First-principles data

monoclinic SnWO$_{5}$ (space group Cc) by r2SCAN meta-GGA (remark: doubtful) => calculated E$_{gap}$ 1.9 eV
trigonal InB$_{2}$N$_{2}$Sb (space group P3m1), P = 1.5 GPa by rev-vdW-DF2 => calculated E$_{gap}$ 0.0 eV
monoclinic HfSi$_{3}$O$_{8}$ (space group P2/m) by TASK => calculated E$_{gap}$ 3.0 eV
GdFePt (space group Imma) by r2SCAN meta-GGA => calculated E$_{gap}$ 0.0 eV
rhombohedral PdCoOSe (space group R3m), -0.75% strain applied along the [0001] axis by r2SCAN meta-GGA => calculated E$_{gap}$ 0.0 eV
Li3SbS4 (space group P-43m) by GW (G0W0@PBE) => calculated E$_{gap}$ 4.9 eV
tetragonal PbTi$_{2}$SnO$_{6}$ (space group P4/mmm), P = 1.5 GPa by PW91 => calculated E$_{gap}$ 1.2 eV
monoclinic TiNbGeSi$_{3}$ (space group C2) by DFT (PBE) => calculated E$_{gap}$ 0.0 eV
NaNbO3 (space group R3c), +1.5% uniaxial strain along [0001] by DFT (PBE) => calculated E$_{gap}$ 2.9 eV [observed: unstrained NaNbO3 (Pbcm): band gap = 3.4 eV (photoconductivity)]
Ti3C2Si (space group P63/mmc), +1.5% biaxial strain in the (0001) plane by DFT-LDA => calculated E$_{gap}$ 0.0 eV [observed: unstrained Ti3C2Si (P63/mmc): band gap = 0 eV (a metal, no gap)]
KMgF$_{3}$ fluoroperovskite by PW91 => calculated E$_{gap}$ 7.0 eV
anatase TiO$_{2}$ by DFT-LDA => calculated E$_{gap}$ 2.0 eV [observed: band gap = 3.29 eV (anatase)]
tetragonal Mg$_{2}$SnSiN$_{4}$ (space group I$\bar{4}$), under biaxial strain of +4.5% in the (001) plane, other dimensions fixed by DFT (PBEsol) => calculated E$_{gap}$ 1.6 eV
Al$_{2}$SeS, sheet by DFT (PBEsol) => calculated E$_{gap}$ 2.0 eV
In2Sn (space group Fm-3m) by HSE06 hybrid DFT => calculated E$_{gap}$ 0.0 eV
monoclinic InAlTe$_{3}$ (space group Cm) by revPBE+D3(BJ) => calculated E$_{gap}$ 0.0 eV